Formula; Space group; Case; Method; Result; experiment
SnPO4; C2; -; r2SCAN meta-GGA; average volume per atom 14.2 Å³ per atom; -
Sc2Ti11Mo8Pt3B24; Pmmm, No. 47; -; r2SCAN meta-GGA; E_surf for the lowest-energy termination of the most easily formed face 1.69 J m⁻²; -
CuZnNiTeO6; Ibca, No. 73; -; r2SCAN meta-GGA; average volume per atom 10.9 Å³ per atom; -
La8FeGa3V4O24; P-1; -; HSE06 hybrid DFT; E_form -3.01 eV per atom; -
Ca4MgTe2Se3; Imm2, No. 44; -; r2SCAN meta-GGA; E_form -1.95 eV per atom; -
Zn2Ti3O8; Pc, No. 7; -; r2SCAN meta-GGA; calculated bandgap 2.82 eV; -
Li5Au6Al; P2/m; (001) surface; r2SCAN meta-GGA; vacuum work function 3.94 eV; -
BaSrGe3; Cmcm; -; r2SCAN meta-GGA; bulk modulus B0 38 GPa; -
ScGeSe3; R-3; neutral Se vacancy; r2SCAN+rVV10; change in net magnetic moment per vacancy 0.00 Bohr magnetons; -
Hf2ZrO5S; P21/c; (100) surface; r2SCAN+rVV10; specific surface energy 0.73 J m⁻²; -
V2CN; P63/mmc; -; r2SCAN meta-GGA; E_form -0.91 eV per atom; -
PdCuIn2; P63/mmc; -; rev-vdW-DF2; "density 8.93 g/cm3; energy relative to competing phases 159 meV atom⁻¹; density of states at the Fermi level 0.24 per eV per atom"; -
PbBiCuO2S; P4/nmm; -; rev-vdW-DF2; calculated bandgap 0.46 eV; -
MoB2O6; P-1, No. 2; -; r2SCAN meta-GGA; "surface energy weighted by Wulff facet area fractions 0.19 J m⁻²; dominant facet family's share of the equilibrium crystal shape (ECS) area 42 %; ECS flatness 1.02; equilibrium crystal shape (ECS) elongation 2.56; sphericity of the equilibrium crystal shape 0.74; E_f of a 5 nm nanoparticle -2.240 eV per atom"; -
Be2B7N7Te2; P3; -; r2SCAN meta-GGA; E_form -1.15 eV per atom; -
arsenic triselenide; C2/m, No. 12; -; r2SCAN+rVV10; average volume per atom 24.2 Å³ per atom; volume = 23.13 Å³/atom (diffraction)
Mg2Si; Fm-3m; (111) surface; r2SCAN meta-GGA; E_vac − E_VBM 3.36 eV; -
Nb8PdSi2Sb4; I-42m, No. 121; H interstitial (H_i); r2SCAN meta-GGA; "interstitial hydrogen binding energy -0.34 eV; ΔV on adding one H atom 3.6 Å³; change in total cell magnetisation on addition of one hydrogen atom 0.00 Bohr magnetons"; -
HgCdBe2Te4; I-4, No. 82; -; r2SCAN+rVV10; "G 25 GPa; modulus of elasticity 63 GPa"; -
Li2HgAl2S5; C2221, No. 20; -; r2SCAN meta-GGA; "density 3.42 g/cm3; energy relative to competing phases 49 meV atom⁻¹; E_coh 3.74 eV per atom"; -
BaSr3Hf2O7S; Cmmm, No. 65; -; r2SCAN meta-GGA; bulk modulus B0 112 GPa; -
(01-13)-oriented CsY2Te3 surface; P-3m1, No. 164; -; r2SCAN+rVV10; specific surface energy 0.48 J m⁻²; -
(0001)-oriented EuZr3C2N2 surface; R-3m, No. 166; terminated at a different atomic plane; r2SCAN meta-GGA; specific surface energy 2.79 J m⁻²; -
Al2P2SeS7; P-4, No. 81; -; HSE06+D3; net magnetization 0.00 μB per atom; -
Mg3CdTeSe3; Cm, No. 8; -; r2SCAN+rVV10; average volume per atom 28.2 Å³ per atom; -
La2Au2Al; Immm, No. 71; -; r2SCAN meta-GGA; net magnetization 0.00 μB per atom; -
PaCo2Si2; I4/mmm, No. 139; -; r2SCAN meta-GGA; E_form -0.72 eV per atom; -
LaTa2Ru3; I4/mmm; -; r2SCAN meta-GGA; calculated bandgap 0.00 eV; -
PbBiMn2AlO8; C2/m, No. 12; -; r2SCAN+U+rVV10; average volume per atom 12.5 Å³ per atom; -
Hf2TiO6; C2/c, No. 15; -; r2SCAN+U; E_form -3.65 eV per atom; -
Mg2Zr6N9; C2, No. 5; -; r2SCAN meta-GGA; E_form -1.70 eV per atom; -
TaAsO4; P21/c, No. 14; -; r2SCAN meta-GGA; average volume per atom 13.6 Å³ per atom; -